{"formula": "Na₃CuSe₂", "sg": "R3̄c, rhombohedral", "xc": "r2SCAN+rVV10", "energy of formation [eV/atom]": -1.0}
{"formula": "Ni3(BO3)2", "sg": "Pnnm", "case": "(011) surface", "xc": "the study of adsorption in BEEF-vdW (on RPBE's structures)", "spread of the adsorption energy of H over BEEF-vdW's ensemble [eV]": 0.18}
{"formula": "Y₇CdZr₈N₁₆", "sg": "P1̄, triclinic", "xc": "r²SCAN", "density [g/cm³]": 6.68, "energy above competing phases [meV/atom]": 56, "cohesive energy [eV/atom]": 6.59, "states at Fermi level [per eV per atom]": 0.24}
{"formula": "LaAu₅Zn", "sg": "I4̄m2, tetragonal", "xc": "r²SCAN", "volume [Å³/atom]": 20}
{"formula": "CdZnSe2", "sg": "P-4m2", "case": "(100) surface", "xc": "band alignment in G0W0 (on r2SCAN's bands)", "ionisation energy by G0W0 [eV]": 6.75, "electron affinity by G0W0 at the most stable face [eV]": 4.64}
{"formula": "BaAg₂GeTe₄", "sg": "I222, orthorhombic", "case": "(010) surface plane", "xc": "the study of adsorption in HSE06+D4 (starting from r2SCAN's structures)", "adsorption energy of CO by HSE06+D4 [eV]": -0.41}
{"formula": "ordered Ba₁.₅Ca₀.₅Zn", "sg": "P4mm, tetragonal", "xc": "r2SCAN+rVV10", "remark": "the magnetic order is undecided", "net moment [μB/atom]": 0.0}
{"formula": "O-form diphosphorus pentoxide", "case": "treated as non-magnetic", "xc": "r²SCAN", "volume [Å³/atom]": 13, "experiment": "P2O5 (Fdd2): volume = 12.45 Å³/atom (diffraction)"}
{"formula": "Co2MnGe", "sg": "Fm-3m", "case": "(110) surface", "xc": "r²SCAN", "adsorption energy of O by r2SCAN [eV]": -0.84, "adsorption energy of N by r2SCAN [eV]": -0.95, "adsorption energy of N less that of O by r2SCAN [eV]": -0.107}
{"formula": "AgMg₂AlSe₄", "sg": "I4̄2m, tetragonal", "xc": "HSE06", "volume [Å³/atom]": 26}
{"formula": "orthorhombic perovskite bismuth indate", "sg": "Pna2₁, orthorhombic", "xc": "HSE06", "calculated band gap [eV]": 4.2}
{"formula": "Li₂Pd₂H", "sg": "P4/mmm, tetragonal", "xc": "PBEsol", "bulk modulus [GPa]": 84}
{"formula": "TaCo₂B₂", "sg": "I4/mmm, tetragonal", "case": "(103) surface plane, treated as non-magnetic", "xc": "r²SCAN", "surface energy [J/m2]": 3.2}
{"formula": "CeCo₂Ge₂", "sg": "I4/mmm, tetragonal", "xc": "r²SCAN", "density [g/cm³]": 8.10, "energy above competing phases [meV/atom]": -33, "cohesive energy [eV/atom]": 4.78, "states at Fermi level [per eV per atom]": 0.78}
{"formula": "Cu2ZnSnSe2S2", "sg": "Fmm2", "case": "interstitial Ga", "xc": "the study of a defect (r2SCAN, against HSE06's band edges)", "defect's formation energy in mid-gap, under the growth that favours it [eV]": 3.07, "interstitial's formation energy in mid-gap, from its element [eV]": 1.81}
{"formula": "Pb₁₈TiGeO₂₂", "sg": "I4, tetragonal", "xc": "HSE06+D3", "volume [Å³/atom]": 18}
{"formula": "GdZrP", "sg": "I4/mmm, tetragonal", "xc": "r²SCAN", "bulk modulus [GPa]": 97}
{"formula": "Ga₂SiTe", "sg": "I4̄2d, tetragonal", "xc": "r2SCAN+rVV10", "density [g/cm³]": 4.80, "energy above competing phases [meV/atom]": 28, "cohesive energy [eV/atom]": 3.52}
{"formula": "BaGe2O5", "sg": "Cmce", "xc": "r²SCAN", "binding energy of a hydrogen-like donor [meV]": 33.4, "orbital radius of a hydrogen-like donor [Å]": 16.0, "static permittivity that screens a point charge": 13.4}
{"formula": "hübnerite (manganese(II) tungstate)", "xc": "r2SCAN+rVV10", "bulk modulus [GPa]": 145, "experiment": "bulk modulus = 131 GPa (single crystal, high-pressure single-crystal diffraction of Macavei and Schulz)"}
{"formula": "H-phase Ti₂AlN", "case": "(101̄0) surface plane", "xc": "r²SCAN", "work function [eV]": 4.0}
{"formula": "Sc₂Co₃Si", "sg": "P6₃/mmc, hexagonal", "xc": "r2SCAN+rVV10", "largest atomic moment [μB]": 1.42, "magnetisation [T]": 0.00, "size of the spin polarisation at Fermi level [%]": 0.00, "lead of parallel spins over the best other order [meV per magnetic atom]": -8}
{"formula": "Cd₃₂O₃₀(O₂)F", "sg": "R3̄m, rhombohedral", "case": "treated as non-magnetic", "xc": "r²SCAN", "volume [Å³/atom]": 13}
{"formula": "NaInTe₂", "sg": "I4/mcm, tetragonal", "case": "point defect Va_Te[0], Te-rich", "xc": "r2SCAN+rVV10", "defect formation energy [eV]": 2.0}
{"formula": "Nb₃Se₂", "sg": "I4/mmm, tetragonal", "xc": "r2SCAN+D4", "density [g/cm³]": 7.33, "energy above competing phases [meV/atom]": 21, "states at Fermi level [per eV per atom]": 0.37}
{"formula": "Hf₆OsMo₁₁O₄₈", "sg": "Cm, monoclinic", "xc": "HSE06", "calculated band gap [eV]": 2.4}
{"formula": "zinc-blende aluminium phosphide", "sg": "F4̄3m, cubic", "xc": "r2SCAN+rVV10", "electrons' distance to the next band at their edge [eV]": 0.93, "holes' least distance to the next band, among the states near their edge [eV]": 0.00, "hole mass in the lightest direction [mₑ]": 0.59, "hole mass in the heaviest direction [mₑ]": 0.59, "distance from the holes' edge to the other spin's [eV]": 0.00, "holes' distance to the next band at their edge [eV]": 0.00}
{"formula": "Sc₆N₅", "sg": "C2/m, monoclinic", "xc": "r2SCAN+rVV10", "density [g/cm³]": 4.11, "energy above competing phases [meV/atom]": -18, "cohesive energy [eV/atom]": 6.55, "states at Fermi level [per eV per atom]": 0.20}
{"formula": "CuAlGeSe₄", "sg": "I4̄, tetragonal", "xc": "r²SCAN", "density [g/cm³]": 4.86, "energy above competing phases [meV/atom]": -5, "cohesive energy [eV/atom]": 3.64, "experiment": "CuAlGeSe4 (tetragonal): density = 4.75 g/cm³ (experimental density)"}
{"formula": "Ca₁₅ZnAl₂₄O₅₂", "sg": "R3m, rhombohedral", "xc": "HSE06", "calculated band gap [eV]": 5.5}
{"formula": "Ru₂B₃", "sg": "P6₃/mmc, hexagonal", "xc": "LDA", "net moment [μB/atom]": 0.0}
{"formula": "Ti₃InC₂ MAX phase", "xc": "r²SCAN", "energy of formation [eV/atom]": -0.9}